Simulation summary

With DFT (LDA), we obtain for InMg₃ (P6₃/mmc, hexagonal) a theoretical band gap of 0.00 eV. In the lab, InMg3 (AuCu3 type, Pm-3m) shows a band gap of 0 eV (a metal, no gap). With DFT-PBEsol, we obtain for wurtzite boron phosphide a volume of 11.5 Å³ per atom. Measurements on BP (F-43m) find a volume of 11.68 Å³/atom (diffraction). With DFT-PBE, we obtain for rutile rhodium dioxide (at 6 GPa) a volume of 10.4 Å³ per atom. Calculations on CrB-type scandium monosilicide with DFT-PBEsol yield a density of states within about 0.2 eV of the Fermi level of 0.520 states/eV per atom, a mean Fermi velocity of 4.304 10⁵ m/s, a Drude plasma energy (mean over directions) of 3.927 eV and a resistivity times mean free path, ρλ (mean over directions) of 14.67 10⁻¹⁶ Ω m². With GLLB-SC, we obtain for carbon (Fd-3m, cubic) (+1.6% uniaxial strain along [001]) a mean electron mass of 0.39 electron masses. In the lab, unstrained C (diamond, Fd-3m) shows an electron mass of 0.386 m_e (single crystal, conductivity, time-resolved cyclotron resonance). Calculations on AlB2-type vanadium diboride (P6/mmm, hexagonal) (at 5 GPa) with DFT-PBEsol yield a resistivity times mean free path, ρλ (in the basal plane) of 7.464 10⁻¹⁶ Ω m² and a resistivity times mean free path, ρλ (along c) of 6.237 10⁻¹⁶ Ω m². With AM05, we obtain for B3 beryllium selenide a mean electron mass of 0.35 electron masses. Calculations on InAl3P4 (P-43m) with DFT-PBEsol yield a Poisson's ratio (Hill average) of 0.282, a Vickers hardness (empirical estimate) of 6.270 GPa, a longitudinal speed of sound in a polycrystal of 6.672 km/s, a transverse speed of sound in a polycrystal of 3.674 km/s and an elastic Debye temperature of 437.9 K. Calculations on CaGaSiH (P3m1) (+1.5% biaxial strain in the (0001) plane) with DFT-PBEsol yield a shear modulus (Hill average) of 42.64 GPa, a Young's modulus (Hill average) of 101.1 GPa, an elastic constant C11 of 147.7 GPa, an elastic constant C12 of 38.71 GPa, an elastic constant C13 of 21.90 GPa and an elastic constant C33 of 64.68 GPa. With DFT-PBEsol, we obtain for Al₄AsP₃ (P-4m2, tetragonal) (on the lattice of Ga4P3As) a static permittivity of 10.7. With PET-OMat-S (machine-learned potential), we obtain for AgCuSn2 (P-3m1) a volume of 21.8 Å³ per atom. With DFT-PBEsol, we obtain for Al₂TaTi (P4/mmm, tetragonal) a lattice constant a of 2.804 Å, a lattice constant c of 8.171 Å, a density of 7.309 g/cm³ and a mean distance to the nearest neighbour of 2.804 Å. Calculations on AgCl₄Rb₃ (Pm-3m, cubic) with DFT (LDA) yield a shear modulus (Hill average) of 10.69 GPa, a Young's modulus (Hill average) of 28.42 GPa, a highest zone-centre vibration of the computed cell of 189.2 cm⁻¹, a Poisson's ratio (Hill average) of 0.330, a longitudinal speed of sound in a polycrystal of 3.403 km/s and a transverse speed of sound in a polycrystal of 1.716 km/s. With DFT (r2SCAN), we obtain for AlCuHf₂ (I4/mmm, tetragonal) (on the lattice of Ti2CuAl) a density of states within about 0.2 eV of the Fermi level of 0.742 states/eV per atom, a mean Fermi velocity of 5.083 10⁵ m/s, a Drude plasma energy (mean over directions) of 6.301 eV, a Drude plasma energy (in the basal plane) of 6.952 eV, a Drude plasma energy (along c) of 4.741 eV and a resistivity times mean free path, ρλ (mean over directions) of 7.223 10⁻¹⁶ Ω m². Calculations on MgS₃Zn₂ (I-4m2, tetragonal) with PET-OMAD-S (machine-learned potential) yield a mean lattice thermal conductivity at 300 K of 15.96 W/(m K), a lattice thermal conductivity across the c axis at 300 K of 17.73 W/(m K) and a mean lattice thermal conductivity at 300 K with a single isotope of each element of 16.58 W/(m K). Calculations on body-centered cubic potassium (+2% uniaxial strain along [110]) with DFT-PBEsol yield a theoretical band gap of 0.00 eV. Experiment gives unstrained K (bcc, Im-3m) a band gap of 0 eV (a metal, no gap).